C25H20BrNO3 (P1): theory against experiment

Volume: expt.: 10.47 Å³/atom (123 K, diffraction) | calculated: rVV10 10.14 Å³/atom